DFT results

| Formula | Symmetry | Case | Functional | Remark | Result | measured |
|---|---|---|---|---|---|---|
| indium(II) selenide | Pnnm | - | PET-OMAD-S (machine-learned potential) | doubtful: it relaxed to a cell whose proportions differ from the given one's by over 8% | direction-averaged lattice contribution to the thermal conductivity at room temperature 2.412 W/mK; orientation-averaged phonon thermal conductivity at room temperature for isotopically pure material 2.436 W/mK | InSe (R3m): thermal conductivity 0.76 W/(m K) (along c, 295 K, time-domain thermoreflectance) |
| ditantalum carbide | R-3m | same cell size and shape as Hf2C | HSE06 | - | DOS within ~0.2 eV of EF 0.457 states/eV per atom; average Fermi velocity 3.657 10⁵ m/s | - |
| IrPdSi | F-43m | - | SCAN | - | ΔEf -0.66 eV per atom | - |
| LuYTl2Te3S | Pm | - | WC | - | theoretical band-gap energy 0.78 eV | - |
| NbZrTa2Si2 | I4mm | - | PBEsol | - | DOS within ~0.2 eV of EF 0.384 states/eV per atom; Hill shear modulus 77.75 GPa; Hill Young's modulus EH 204.1 GPa; elastic tensor component C11 235.4 GPa; elastic tensor component C12 192.0 GPa; elastic tensor component C13 102.4 GPa | - |
| Pb5Se4Te | C2/m | - | LDA | without LO-TO splitting | highest-frequency Γ mode without LO–TO splitting 138 1/cm | - |
| ordered VGe0.5Si1.5 | Amm2 | - | HSE06 | - | DOS within ~0.2 eV of EF 0.338 states/eV per atom | - |
| BaLaRu2Ge2 | P4mm | - | PBEsol | - | volume 23.6 A^3/atom | - |
| SrPtZn | P-6m2 | - | r²SCAN | - | ρ × λ parallel to the c axis 24.17 10⁻¹⁶ Ω m² | - |
| Cu3SbS2Te2 | Cmm2 | - | PET-OMat-S (machine-learned potential) | - | ΔEf 0.00 eV per atom | - |
| lanthanum(III) oxide | R-3 | - | HSE06+BSE | - | refractive index n at 589 nm with electron-hole interaction 2.096 | La2O3 (P-3m1): refractive index 1.89 (at 2000 nm) |
| K2SnH6 | P-3m1 | - | OFR2 | - | volume 13.8 A^3/atom | - |
| ScTiMn4 | F-43m | - | WC | - | DOS within ~0.2 eV of EF 1.315 states/eV per atom; spin polarization around the Fermi energy 26.40 %; largest on-site spin moment 0.329 μ_B | - |
| NbOClBr2 | C2 | -1.6% uniaxial strain parallel to [100] | HSE06+D3(BJ) | - | theoretical minimum direct energy gap 3.203 eV; energy difference ΔE with respect to the unstrained lattice 0.519 meV/atom; uniaxial stress σ (positive in tension) -0.453 GPa | - |
| MgTeO4 | I-4 | - | PBEsol | - | ΔEf -1.42 eV per atom | - |
| GaSb3Se4Te2 | R3m | +1.6% biaxial strain in the (0001) plane | optB88-vdW | - | volume 29.2 A^3/atom | - |
| ZrMn2B4 | Imm2 | - | MACE-MPA-0 (machine-learned potential) | doubtful: it relaxed to a cell whose proportions differ from the given one's by over 8% | volume 9.2 A^3/atom | - |
| Fr5HF4 | I4/m | - | PBEsol | - | bulk modulus K 21 GPa | - |
| Sr2Sc2O5 | C2/m | - | r²SCAN | without LO-TO splitting | highest-frequency Γ mode without LO–TO splitting 610 1/cm | - |
| Ba2RhTaO6 | Fm-3m | - | TASK | doubtful | hole effective mass (harmonic mean over directions) 2.126 m₀ | - |
| Sc2YAlN4 | P4mm | - | r²SCAN | - | effective mass of electrons 0.27 m₀ | - |
| YN2 | C2/c | on the lattice of LaN2 | HISS+SOC | - | theoretical band-gap energy 0.00 eV | - |
| CrAg5 | Cmmm | - | r²SCAN | - | aggregate compressional wave velocity VP 3.871 km/s; vt (polycrystal) 1.853 km/s; Debye temperature from elastic constants 240.3 K | - |
| AlVO4 | P2/c | - | rev-vdW-DF2+U | - | effective mass of electrons 2.25 m₀ | - |